compound & space group & system & expt. & functional & remark & result \\
\hline
CoHfO3 & R-3 & - & - & DFT-r2SCAN & - & magnetic moment 0.60 μB per atom \\
monoclinic ordered Ge1.5Si1.5N4 & C2, no. 5 & (001) in-plane biaxial strain of +3% & - & DFT-PBEsol & doubtful & hole mass (harmonic mean over directions) 1.335 m_e \\
SnGe3SSe3 & Pm & +1.5% uniaxial strain along [001] & - & DFT (LDA) & - & calculated smallest direct gap 0.740 eV \\
Cr5Ga11Al2 & Amm2 & - & - & DFT-PBE & - & volume 14.8 Å³ per atom \\
Zr4Se4TeS3 & - & sheet & - & DFT-HSE06 & - & calculated band gap 0.97 eV \\
W & Im-3m & +1.5% biaxial strain in the (110) plane & unstrained W (Im-3m): volume 15.85 Å³/atom (298 K, diffraction) & DFT-PBE & - & volume 16.4 Å³ per atom \\
antifluorite Rb2Te & - & - & - & r²SCAN+D3(BJ) & - & volume 50.8 Å³ per atom \\
Pb5C4Ge & R3m & at 2 GPa & - & DFT-PBEsol & - & density of states within about 0.2 eV of the Fermi level 0.192 states/eV per atom \\
ordered GeSe0.5Te0.5 & - & free-standing 2D crystal, uniaxial ΔL/L0 = -1% along the in-plane direction orthogonal to a shortest lattice vector & - & r²SCAN+rVV10 & - & electron affinity 3.63 eV \\
rhombohedral ordered Sn0.5Ge0.5S & R-3m, no. 166 & - & - & mBJ & - & calculated smallest direct gap 0.158 eV \\
tetragonal Al2PN & P-4m2, no. 115 & - & - & DFT (LDA) & - & volume 14.5 Å³ per atom \\
orthorhombic AgCuO & Cmme, no. 67 & uniaxial [001] strain of +3.6% & - & DFT (LDA) & doubtful: it relaxed to a cell whose proportions differ from the given one's by over 8% & volume 14.3 Å³ per atom \\
InLa & Pm-3m & on the lattice of ThLa & - & PET-OMat-S (machine-learned potential) & without LO-TO splitting & highest zone-center phonon 72 cm⁻¹ \\
half-Heusler TiNiSb & - & - & volume 16.87 Å³/atom (diffraction) & AM05 & - & volume 16.9 Å³ per atom \\
MoAg & Cmmm & +1.2% uniaxial strain along [100] & - & DFT-PBEsol & - & lattice constant a 3.451 Å; lattice constant b 3.980 Å; lattice constant c 4.585 Å; density 10.75 g/cm³; mean distance to the nearest neighbour 2.634 Å; shortest distance from Ag to its first shell of neighbours 2.634 Å \\
ZrO2 & P42/nmc & - & ZrO2 (tetragonal, P42/nmc): smallest direct gap 5.87 eV (film, nanostructure, 5 nm layers in Al2O3 nanolaminate, Al2O3 absorption subtracted, optical transmission and reflection) & DFT-HSE06 & - & calculated smallest direct gap 5.863 eV \\
cubic NaWO3 & - & - & - & DFT-r2SCAN & doubtful & density of states within about 0.2 eV of the Fermi level 0.194 states/eV per atom \\
tetragonal HfVN2 & P4/mmm, no. 123 & uniaxial [100] strain of -1.2% & - & DFT-PBE & not the ground state & magnetic moment 0.37 μB per atom \\
tetragonal ordered Mg0.75Zn0.25Se & P4/mmm, no. 123 & - & - & DFT (LDA) & - & volume 19.2 Å³ per atom \\
tetragonal NbWO4 & I-4m2, no. 119 & (001) in-plane biaxial strain of +2.4% & - & DFT-PBE & - & density of states within about 0.2 eV of the Fermi level 0.281 states/eV per atom; energy relative to the unstrained cell 27.88 meV/atom; mean in-plane stress, positive in tension 15.53 GPa \\
BaCaTi2O6 & Fm-3m & - & - & DFT-PBEsol & without LO-TO splitting & highest zone-center phonon 803 cm⁻¹ \\
PtNiGe2 & Pmc21 & +1.2% biaxial strain in the (001) plane & - & PET-MAD-S 1.6 (machine-learned potential) & - & volume 15.0 Å³ per atom \\
orthorhombic CoInFeO4 & Imma, no. 74 & - & - & DFT-r2SCAN & - & magnetic moment 0.28 μB per atom \\
tetragonal Bi2Te & P4/nmm, no. 129 & at 2 GPa & - & PBE+D3(BJ) & - & lattice constant a 3.864 Å; lattice constant c 11.58 Å; density 10.48 g/cm³; mean distance to the nearest neighbour 3.216 Å; shortest distance from Te to its first shell of neighbours 3.179 Å; longest distance from Te to its first shell of neighbours 3.179 Å \\
orthorhombic ordered SnS0.8Se0.2 & Immm, no. 71 & (001) in-plane biaxial strain of -2% & - & DFT-PBE & - & volume 24.9 Å³ per atom \\
ScIn2AlO6 & R3 & +1% uniaxial strain along [0001] & - & RPBE & doubtful & hole mass (harmonic mean over directions) 2.328 m_e \\
orthorhombic ordered Hf0.25Ti0.75N & Cmmm, no. 65 & (100) in-plane biaxial strain of +2% & - & PET-OMat-S (machine-learned potential) & - & volume 10.5 Å³ per atom \\
monoclinic KBiO2 & C2/c, no. 15 & - & a = 7.831, b = 7.909, c = 5.969 Å (single crystal, single-crystal diffraction, on the paper's own axes) & DFT-PBE & - & lattice constant a 7.946 Å; lattice constant b 8.245 Å; lattice constant c 6.077 Å; density 5.715 g/cm³; mean distance to the nearest neighbour 2.268 Å; β of the conventional cell 125.2 ° \\
tetragonal ordered Hf0.75Zr0.25O2 & P-42m, no. 111 & uniaxial [001] strain of -3% & - & DFT-PBEsol & - & lowest optical phonon at the zone centre (negative if imaginary) 37.03 cm⁻¹; mean electronic relative permittivity 5.356; long-wavelength refractive index (mean over directions) 2.314; birefringence (extraordinary less ordinary index) -0.121 \\
FeS & - & free-standing 2D crystal & - & DFT-PBE & - & density of states within about 0.2 eV of the Fermi level 0.517 states/eV per atom \\
trigonal ordered GaSe0.75S0.25 & P3m1, no. 156 & - & - & PBE+D3(BJ) & - & formation energy -0.59 eV per atom \\
Mn6InZnN2 & P4/mmm & - & - & DFT (LDA) & - & formation energy -0.35 eV per atom \\